Computed values

ordered In0.875Ga0.125Se0.5S0.5 in P1, Te-on-Se substitution (site 1 of 4), 1 out of 8 / HISS / calculated max. energy gap near E_F 1.746 eV / calculated E_gap (HOMO-LUMO) 1.746 eV
Al4CuGdGe2 in C2/m / r2SCAN meta-GGA / DOS within ~0.4 eV of E_F 0.171 states/eV per atom / spin polarization near the Fermi level 8.52 % / largest on-site spin moment 7.097 μB
PtPd2B2 in C2 / MS-B86bl / formation enthalpy -0.2 eV atom⁻¹
Ag2PdCr in P4/mmm / r2SCAN meta-GGA / lattice parameter a 3.958 angstrom / c-axis length 4.139 angstrom / ρ 9.584 g cm⁻³ / average nearest-neighbor distance 2.798 angstrom / average distance from Ag to its 12 nearest neighbors 2.842 angstrom
SiO2 in Ibam, Re-on-Si substitution (site 1 of 2), 1 out of 12 / SCAN+rVV10 / total spin moment per cell 1 μB / largest on-site spin moment 0.791 μB
Ga4NiPt3La2 in P-4m2, neutral Ni-on-Pt antisite defect (4-fold site), 30-atom cell, μ_i = μ_i(pure element) / DFT (PBEsol) / E_form 0.9 eV
RbGeSbBr6 in P312 / HSE06 hybrid DFT / electron effective mass m* 0.62 m₀
ScTaRuIr in F-43m / r2SCAN+SOC / DOS within ~0.4 eV of E_F 0.788 states/eV per atom
ordered Cd0.5Zn0.5S0.5Se0.5 in Pm, (010) face, t_film = 10.1 Å / vdW-DF-cx / calculated band-gap energy 2.0 eV; vs experiment: Cd0.5Zn0.5S0.5Se0.5 (wurtzite, P63mc): band gap 2.45 eV (film, 300 K, optical transmission)
Ir2Si in Pnma, (100) face, t_film = 10.5 Å / r2SCAN+SOC / E_vac − E_F 4.9 eV
Ti5Se4 in I4/m, (101) surface, 6.5 Å film / DFT (PBEsol) / DOS within ~0.2 eV of E_F 1.086 states/eV per atom
ZnBe3O4 in I-42m / DFT (PBEsol) / V/N 8 A^3/atom
B6N3P2As in P3m1, neutral N-on-P antisite defect (site 2 of 2), 48-atom supercell / GFN1-xTB (tight binding) / DOS within ~0.4 eV of E_F 0.025 states/eV per atom
SnCdPb6S8 in P2/m, neutral vacant Pb site (site 1 of 4), 32-atom cell, μ_i = μ_i(pure element) / HSE06 hybrid DFT (remark: doubtful: it includes the strain energy of another functional's geometry) / E_form 1.1 eV
Au6AgIn2, (100) film, about 9 Å thick, with Cd for the outermost In / HSE06 hybrid DFT (remark: doubtful) / DOS within ~0.2 eV of E_F 0.277 states/eV per atom
CuB2C8N8 in C2/m, sheet, 1 layer / rVV10 / magnetic moment per atom 0.1 μB/atom
PtTe2 in P-3m1, Sn substituting for Te, 1 in 18 / r2SCAN meta-GGA / lattice parameter a 4.052 angstrom / c-axis length 5.396 angstrom / mean distance between the dopant and its 3 nearest neighbours 2.747 angstrom / relative variation of the volume per atom -2.200 %
Co4B6O13 in I-43m, Bi-on-Co substitution, 1 out of 8 / DFT (PBEsol) (remark: not the ground state) / total spin moment per cell 20 μB / largest on-site spin moment 2.456 μB
Ga3La in C2/m, (010) face, t_film = 10.6 Å / DFT-LDA (remark: doubtful: it includes the strain energy of another functional's geometry) / surface energy γ 1.2 J/m2
Cu6Y2Ca in P6/mmm, (10-10) face, t_film = 18.8 Å / AM05 (remark: doubtful: it includes the strain energy of another functional's geometry) / surface energy γ 1.6 J/m2
InCu4Sc in F-43m, Ag-on-Cu substitution, 1 out of 16 / HSE03 / DOS within ~0.4 eV of E_F 0.199 states/eV per atom
SnFe5 in P-3m1, (10-10) face, t_film = 10.6 Å / DFT-LDA / magnetic moment per atom 2.0 μB/atom
zeta′-SnAu5, Re-on-Sn substitution, 1 out of 4 / r2SCAN+SOC (remark: doubtful) / energy of substitution 2.8 eV
ZrNb2CN2 in P-3m1 / PET-OMat-S (machine-learned potential) / V/N 12 A^3/atom